Computed values

compound & symmetry & case & experiment & method & remark & result \\
\hline
CaZrO3 & R-3 & (10-11) surface, 9.2 Å film & - & DFT-LDA & - & CBM depth below vacuum 1.80 eV \\
Nb₂MoReSe₈ & Pmm2 & neutral Re_Nb (site 2 of 2), 24-atom host supercell, chemical potentials taken from the elemental phases & - & DFT-LDA & doubtful: it includes the strain energy of another functional's geometry & defect formation enthalpy ΔH_f 1.17 eV \\
TiMnIrZn & F4̄3m & (110) facet, 4.2-Å-thick slab & - & mBEEF & doubtful & total magnetic moment per atom 0.77 μB per atom \\
Pb₆S₄SeTe & Cm & neutral V_Pb (next to 5 S), 36-atom host supercell, chemical potentials taken from the elemental phases & - & rVV10 & - & defect formation enthalpy ΔH_f 2.62 eV \\
β-Co & - & - & Co (cubic close-packed (fcc), nanocrystalline, Fm-3m): ordered moment 1.8 μB (film, 21.6 nm, for Co, 300 K, SQUID magnetometry) & HSE06 hybrid DFT & - & electronic DOS in a window of about ±0.4 eV centered on the Fermi energy 0.451 states/eV per atom; near-E_F spin polarization -50.19 %; largest single-site spin moment (m_max) 1.916 μ_B \\
Ca₂Pd₃ & Cmce & (110) facet, 9.4-Å-thick slab & - & HSE06 hybrid DFT & - & electronic DOS in a window of about ±0.2 eV centered on the Fermi energy 0.301 states/eV per atom \\
W₂Se₃Te & P1 & S_Se (site 5 of 6), 1 out of 12 & - & PET-OMat-S+D3(BJ) (machine-learned potential) & - & substitution energy -0.56 eV \\
TaW3S5Se3 & P3m1 & Mo substituting for W (site 1 of 3), 1 in 9 & - & HSE06+D3(BJ) & - & substitution energy -0.20 eV \\
Sr₃PdSn₃Bi₂ & - & (101̄0)-oriented slab, roughly 14 angstroms thick, using the ordered phase's crystallographic axes, outermost strontium atoms replaced by calcium & - & DFT (PBEsol) & - & mean NN distance 2.998 Å; thickness d from the bottommost to the topmost atom 11.99 Å; distance from a substituted site to the nearest host atom in the film 2.920 Å \\
Ba₂HgP₂ & Cmc2₁ & - & - & MS1 & doubtful: it includes the strain energy of another functional's geometry & formation energy per atom -0.94 eV per atom \\
Zr2PtS6 & C2/m & - & - & rev-vdW-DF2 & doubtful & direction-averaged hole mass m_h (harmonic mean) 0.688 m0 \\
Ca₂La₂InSnGe₄ & P2/m & - & - & HSE06 hybrid DFT & - & electronic DOS in a window of about ±0.4 eV centered on the Fermi energy 0.281 states/eV per atom \\
Nb₂Mo₃ & R3̄m & neutral V_Mo (next to 2 Mo and 6 Nb), 35-atom cell, Nb-rich growth conditions & - & DFT (PBEsol) & - & defect formation enthalpy ΔH_f 3.30 eV \\
YNiAu & P2₁/c & (001) facet, 3.4-Å-thick slab & - & r2SCAN meta-GGA & - & specific surface energy 1.51 J m⁻² \\
In₂Al₃As₃Sb₂ & Imm2 & - & - & r2SCAN meta-GGA & - & length of lattice vector a 4.262 Å; cell parameter along the b axis 4.263 Å; c-axis lattice parameter 30.25 Å \\
MgMo₄Ir₅ & P4/mmm & (110) facet, 7.8-Å-thick slab & - & HSE06 hybrid DFT & doubtful: it includes the strain energy of another functional's geometry & specific surface energy 3.15 J m⁻² \\
CoNi₆Ge₄ & P3m1 & neutral V_Ge (next to 8 Ni), 33-atom host supercell, chemical potentials taken from the elemental phases & - & HSE06 hybrid DFT & doubtful: it includes the strain energy of another functional's geometry & defect formation enthalpy ΔH_f 2.82 eV \\
CaYCu₂Ga₄ & Amm2 & (010) facet, 10.6-Å-thick slab & - & r²SCAN+D3(BJ)-ATM & - & work function φ 3.92 eV \\
BaWO₄ & C2/c & Mo_W, 1 out of 4 & - & mBJ & - & calculated largest eigenvalue gap in the neighborhood of the Fermi level 4.773 eV; calculated energy gap between occupied and unoccupied states 4.773 eV \\
NbC2 & P63/mmc & - & - & MS2 & doubtful: it includes the strain energy of another functional's geometry & formation energy per atom 0.78 eV per atom \\
MgCd₃Se₄ & P3m1 & neutral V_Cd (site 3 of 3), 32-atom host supercell, chemical potentials taken from the elemental phases & - & DFT-LDA & doubtful: it includes the strain energy of another functional's geometry & defect formation enthalpy ΔH_f 3.61 eV \\
SrGeO₃ & Pm3̄m & Zr_Sr, 1 out of 8 & - & MACE-MPA-0+D3(BJ) (machine-learned potential) & - & substitution energy 1.21 eV \\
InSnI3 & R-3 & (11-20) surface, 8.0 Å film & - & DFT-LDA & - & CBM depth below vacuum 3.81 eV \\
ZnSiO₃ & Ibam & Fe_Si, 1 out of 8 & - & DFT (PBEsol) & - & substitution energy 6.19 eV \\